When dicobalt diphosphate (space group P21/c, No. 14) is calculated with DFT-PBEsol (remark: not the ground state), the average volume per atom is 10.7 Å3/atom. Measurements on it find a volume of 10.95 Å³/atom (diffraction).
When Pb3ZrTiSnO9 (space group Cm, No. 8) is calculated with DFT-r2SCAN, the average volume per atom is 13.7 Å3/atom.
We ran SevenNet-l3i5 (machine-learned potential) on Co2Ni8Zn (space group C2/m, No. 12) and found that its average volume per atom is 11.0 Å3/atom.
When ordered Sn0.5Ge0.5Se0.125S0.125Te0.75 (space group P-1, No. 2) is calculated with DFT-r2SCAN, the average volume per atom is 28.2 Å3/atom.
We ran DFT-r2SCAN on WHfSiGe3 (space group C2, No. 5) and found that its average volume per atom is 16.0 Å3/atom.
We ran DFT-r2SCAN on ZrSc7Si (space group Fmm2) and found that its average volume per atom is 22.6 Å3/atom.
When CoNiSi2 (space group P21) is calculated with PET-OMat-S (machine-learned potential), the average volume per atom is 11.1 Å3/atom.
We ran r2SCAN+SOC on ordered IrIn0.5Ga0.5 (space group P4/mmm, No. 123) and found that its average volume per atom is 15.3 Å3/atom.
We ran DFT-r2SCAN on ordered PbSnSe0.5S1.5 (space group Cmmm, No. 65) and found that its average volume per atom is 26.3 Å3/atom.
We ran HSE06+D3 on Hf2ZrS4Se2 (space group C2, No. 5) and found that its average volume per atom is 24.0 Å3/atom.
We ran Stillinger-Weber (force field) on Cd4ZnS5 (space group R3m) and found that its average volume per atom is 23.7 Å3/atom.
When Li2SnO3 (space group Cmc21) is calculated with PET-MAD-S 1.6 (machine-learned potential), the average volume per atom is 11.9 Å3/atom.
When Fe4Pt2Pd2GaSi2Ge (space group I4mm) is calculated with DFT-r2SCAN, the average volume per atom is 13.6 Å3/atom.
We ran DFT-PBEsol on Cs2Rb2K4Pd3PtTe8 (space group P1, No. 1) and found that its average volume per atom is 33.9 Å3/atom.
When γ′-TaCo3 is calculated with DFT-r2SCAN, the average volume per atom is 11.7 Å3/atom. As measured, TaCo3 (Pm-3m) has a volume of 12.36 Å³/atom (diffraction).
We ran DFT-r2SCAN on AuCu3Al2 (space group I41/amd, No. 141) and found that its average volume per atom is 13.4 Å3/atom.